Computed values

Q: What does GFN1-xTB (tight binding) give for fcc Sn?
A: The volume is 20.2 Å^3/atom.
Experimentally, Sn (I41/amd) has a volume of 27.06 Å³/atom (298 K, diffraction).

Task: estimate the DFT-PBE result for δ-Ni<sub>5</sub>Ga<sub>3</sub> (uniaxial strain ε = +1% along [100]).
Answer: volume 12.0 Å^3/atom
Measurements on unstrained Ni5Ga3 (Cmmm) find a volume of 11.92 Å³/atom (diffraction).

Q: What does rev-vdW-DF2 give for PtSSe (P6<sub>3</sub>mc) (under 1 GPa)?
A: The volume is 19.0 Å^3/atom.

Task: estimate the GFN1-xTB (tight binding) result for ordered Si<sub>0.375</sub>Ge<sub>0.625</sub> (P-43m).
Answer: volume 23.4 Å^3/atom

Task: estimate the DFT-r2SCAN result for WSiC<sub>2</sub> (P-4m2).
Answer: volume 11.8 Å^3/atom

Q: What does DFT-r2SCAN give for Heusler Rh<sub>2</sub>CuSn (+1.2% isotropic strain within the (001) plane)?
A: The volume is 14.7 Å^3/atom.
When unstrained Rh2CuSn (Fm-3m) is measured, the volume is 14.51 Å³/atom (diffraction).

Q: What does DFT-r2SCAN give for ordered Ge<sub>0.25</sub>Si<sub>0.75</sub>O<sub>2</sub> (P312)?
A: The volume is 16.2 Å^3/atom.

Q: What does DFT-PBEsol give for elpasolite Rb<sub>2</sub>KFeF<sub>6</sub>?
A: The volume is 17.4 Å^3/atom.
In experiments on it, the volume is 17.44 Å³/atom (293 K, diffraction).

Q: What does DFT-PBEsol give for HfAs (Fm-3m)?
A: The volume is 19.3 Å^3/atom.

Q: What does PET-MAD-S 1.6 (machine-learned potential) give for Cd<sub>2</sub>NF (P-3m1)?
A: The volume is 14.5 Å^3/atom.

Task: estimate the DFT-PBEsol result for InAlPAs (Pm) (-1.5% uniaxial strain along [010]).
Answer: volume 23.8 Å^3/atom

Task: estimate the DFT-PBEsol result for Ag<sub>2</sub>PbGeTe<sub>4</sub> (Ama2) (-1.6% isotropic strain within the (001) plane).
Answer: volume 29.3 Å^3/atom

Q: What does DFT-PBE give for CrCoSi<sub>6</sub>P<sub>6</sub> (P2<sub>1</sub>)?
A: The volume is 16.4 Å^3/atom.

Q: What does PET-OMAD-S+D3(BJ) (machine-learned potential) give for BiSbSe<sub>3</sub> (R3m)?
A: The volume is 25.7 Å^3/atom.

Task: estimate the DFT-r2SCAN result for YScSi<sub>2</sub>O<sub>7</sub> (C2).
Answer: volume 12.2 Å^3/atom

Q: What does CHGNet 0.3.0 (machine-learned potential) give for LaCu<sub>4</sub>Ni (Cmmm) (-2% isotropic strain within the (001) plane)?
A: The volume is 15.1 Å^3/atom.

Q: What does r2SCAN+rVV10 give for Ba<sub>2</sub>InSbO<sub>6</sub> (P4/mmm)?
A: The volume is 14.3 Å^3/atom.

Task: estimate the DFT-PBEsol result for Pt4Pd (C2/m) (+1% biaxial strain in the (001) plane).
Answer: volume 15.0 Å^3/atom

Q: What does DFT-PBE give for high quartz (SiO<sub>2</sub>) (-3% isotropic strain within the (0001) plane)?
A: The volume is 13.6 Å^3/atom.
Measurements on unstrained SiO2 (P6222) find a volume of 13.23 Å³/atom (diffraction).

Task: estimate the revPBE+D3(BJ) result for wurtzite InSb (-0.5% isotropic strain within the (11-20) plane).
Answer: volume 34.6 Å^3/atom
Measurements on unstrained InSb (F-43m) find a volume of 34.12 Å³/atom (diffraction).

Task: estimate the DFT-PBE result for Hf<sub>5</sub>CN<sub>4</sub> (R-3m).
Answer: volume 11.8 Å^3/atom

Q: What does MACE-MPA-0 (machine-learned potential) give for HfTiGe2O8 (I-4m2)?
A: The volume is 11.3 Å^3/atom.

Q: What does PET-OMAD-S (machine-learned potential) give for Ru5Pt3 (Pmm2) (-1% uniaxial strain along [100])?
A: The volume is 13.9 Å^3/atom.

Q: What does GFN1-xTB (tight binding) give for α-Ti (uniaxial strain ε = +3% along [11-20])?
A: The volume is 18.5 Å^3/atom.
Experiment gives unstrained Ti (P63/mmc) a volume of 17.64 Å³/atom (diffraction).

Task: estimate the rigid-ion Morse (force field) result for Sn<sub>2</sub>GeSiO<sub>8</sub> (P2/m).
Answer: volume 10.4 Å^3/atom

Q: What does DFT-PBE give for Sc<sub>2</sub>YN<sub>3</sub> (Immm)?
A: The volume is 12.6 Å^3/atom.

Q: What does PBE+D3(BJ) give for pyrite-type ZnSe<sub>2</sub>?
A: The volume is 20.4 Å^3/atom.

Task: estimate the GFN1-xTB (tight binding) result for CuAu-ordered Al<sub>0.5</sub>Ga<sub>0.5</sub>As (P-4m2).
Answer: volume 22.8 Å^3/atom

Q: What does DFT-PBEsol give for Mn2 O8 S1 Se1 (No. 38) (no spin)?
A: The volume is 10.9 Å^3/atom.

Task: estimate the GFN1-xTB (tight binding) result for Ga<sub>4</sub>NPAs<sub>2</sub> (I-4).
Answer: volume 20.3 Å^3/atom

Q: What does DFT-r2SCAN give for In<sub>2</sub>O<sub>3</sub> (Pbcn) (+0.5% isotropic strain within the (001) plane)?
A: The volume is 12.5 Å^3/atom.
In experiments on unstrained In2O3 (R-3c), the volume is 12.61 Å³/atom (diffraction).

Task: estimate the DFT-PBEsol result for AgCu5Al6 (Pmmm).
Answer: volume 13.6 Å^3/atom